[sX-LDA] Zn4BeS5 (space group I-4m2, tetragonal), (100) slab, film thickness 7.4 Å: computed band gap = 3.60 eV
[HSEsol] HgGa4As4S (space group R3m), (11-20) surface, 8.0 Å film: computed band gap = 1.93 eV
[HISS] Ga3Al2P3Sb2 (space group Imm2), (100) surface, 4.0 Å film: computed band gap = 2.49 eV
[PBEsol] PtCo4Ir (space group P-3m1, trigonal): computed band gap = 0.00 eV
[GAM] SnY2Te4 (space group C2/m, monoclinic), (001) slab, film thickness 20.3 Å: computed band gap = 0.48 eV
[N12] Cu2BaP4 (space group Fddd, orthorhombic): computed band gap = 0.00 eV
[rev-vdW-DF2] Cr3WTi2 (space group P4/mmm, tetragonal): computed band gap = 0.00 eV
[r2SCAN] InPd2Th2 (space group P4/mbm, tetragonal), (100) slab, film thickness 7.8 Å: computed band gap = 0.00 eV
[LDA] BiNa3O4 (space group P2/c, monoclinic): computed band gap = 1.18 eV [lab value: band gap 2.61 eV (monoclinic, powder)]
[r2SCAN] Au2MgBa, slab cut parallel to the (11-20) plane, thickness ≈ 14 Å, indices referred to the ordered cell, Cu substituted for the outermost Au: computed band gap = 0.00 eV
[r²SCAN+SOC] Hf4AlC2Te (space group P-6m2), (11-20) surface, 8.4 Å film: computed band gap = 0.00 eV
[HSE06] Al5Cu (space group P4/mmm, tetragonal), (101) slab, film thickness 8.2 Å: computed band gap = 0.00 eV
[HISS] Pt6Ba2SiAs (space group R-3m, rhombohedral), (11-20) slab, film thickness 10.0 Å: computed band gap = 0.00 eV
[HSE03+SOC] RuNb4 (space group C2/m, monoclinic): computed band gap = 0.00 eV
[HISS] TaZr2Te6 (space group C2/m, monoclinic): computed band gap = 0.00 eV
[HSE06] PtLaSbO6 (space group P312, trigonal), (11-20) slab, film thickness 7.9 Å: computed band gap = 2.35 eV